Simulation summary

MACE-MPA-0 (machine-learned potential) gives tantalum nitride (TaN) in No. 189 (+0.8% strain applied along the [0001] axis) a cell volume per atom of 11 Å³/atom. Measurements on unstrained TaN (P-62m) find a volume of 11.34 Å³/atom (diffraction).
DFT-PBE gives CaMgF2I2 in No. 166 a cell volume per atom of 34 Å³/atom.
DFT-PBE predicts that Fe2CoPt in P2/m has a cell volume per atom of 13 Å³/atom.
DFT-PBEsol gives InGaAlSb3 in P3m1 a cell volume per atom of 31 Å³/atom.
MACE-MPA-0 (machine-learned potential) predicts that EuAu2Sn in No. 225 ((110) plane strained biaxially by -2.4%) has a cell volume per atom of 23 Å³/atom.
DFT-PBEsol predicts that cobalt ferrite (CoFe2O4) in No. 227 ((001) plane strained biaxially by -3%) has a cell volume per atom of 9 Å³/atom.
MS2 predicts that LuAuGe in No. 186 has a cell volume per atom of 19 Å³/atom. Experimentally, LuAuGe (P63mc) has a volume of 19.68 Å³/atom (diffraction).
DFT-PBEsol gives Ta5TiC6 in C2/m (-3% biaxial strain in the (001) plane) a cell volume per atom of 10 Å³/atom.
rev-vdW-DF2 predicts that rock-salt manganese sulfide ((001) plane strained biaxially by +2.4%) (remark: not the ground state) has a cell volume per atom of 16 Å³/atom. Experiment gives unstrained MnS (Fm-3m) a volume of 17.82 Å³/atom (diffraction).
DFT-PBEsol gives GeC5 in P3m1 (+2.4% biaxial strain in the (0001) plane) a cell volume per atom of 8 Å³/atom.
MACE-MPA-0 (machine-learned potential) predicts that RbCd2AsSe in I-4m2 has a cell volume per atom of 35 Å³/atom.
MACE-MPA-0 (machine-learned potential) predicts that In2Ga2AlN5 in No. 44 has a cell volume per atom of 13 Å³/atom.
SCAN gives Sn3N4 in I-43d a cell volume per atom of 15 Å³/atom.
PET-OMat-S (machine-learned potential) predicts that BaCrSb2 in No. 139 (-1.5% strain applied along the [001] axis) has a cell volume per atom of 31 Å³/atom.
MACE-MPA-0 (machine-learned potential) gives Ce2CoAgIn in Pmc21 a cell volume per atom of 23 Å³/atom.
r²SCAN+rVV10 gives CuSn2ZnO4 in No. 99 (at 2 gigapascals) a cell volume per atom of 14 Å³/atom.